{"compound": "tetragonal SrTi2O2F4", "space_group": "I4/mmm", "method": "r²SCAN", "remark": "the magnetic order is undecided", "maximum magnetic moment on an individual atom [μB]": 0.34, "spontaneous magnetization [T]": 0.10, "absolute DOS spin polarization at E_F [%]": 72, "energy of the lowest non-ferromagnetic order relative to the ferromagnetic state [meV per magnetic atom]": 0.0}
{"compound": "monoclinic BaCoSiO4", "space_group": "Cc", "method": "r2SCAN+U", "maximum magnetic moment on an individual atom [μB]": 2.49, "spontaneous magnetization [T]": 0.00, "energy of the lowest non-ferromagnetic order relative to the ferromagnetic state [meV per magnetic atom]": -1}
{"compound": "monoclinic Cr2VF6", "space_group": "P21/c", "method": "r2SCAN+U", "maximum magnetic moment on an individual atom [μB]": 3.12, "spontaneous magnetization [T]": 0.51, "energy of the lowest non-ferromagnetic order relative to the ferromagnetic state [meV per magnetic atom]": -3.8}
{"compound": "monoclinic NaNiO2", "space_group": "C2/c", "method": "r2SCAN+U", "remark": "the magnetic order is undecided", "maximum magnetic moment on an individual atom [μB]": 1.02, "spontaneous magnetization [T]": 0.30, "energy of the lowest non-ferromagnetic order relative to the ferromagnetic state [meV per magnetic atom]": 1, "measured": "NaNiO2 (monoclinic Jahn-Teller distorted layered structure, C2/m): ordered moment 1 μB (powder, for Ni, neutron diffraction)"}